Computed values

We ran r2SCAN+U on ahlfeldite (NiSeO3·2H2O) and found that its volume per atom is 9 Å3/atom. In experiments on NiSeO3·2H2O (P21/c), the volume is 9.51 Å³/atom (diffraction).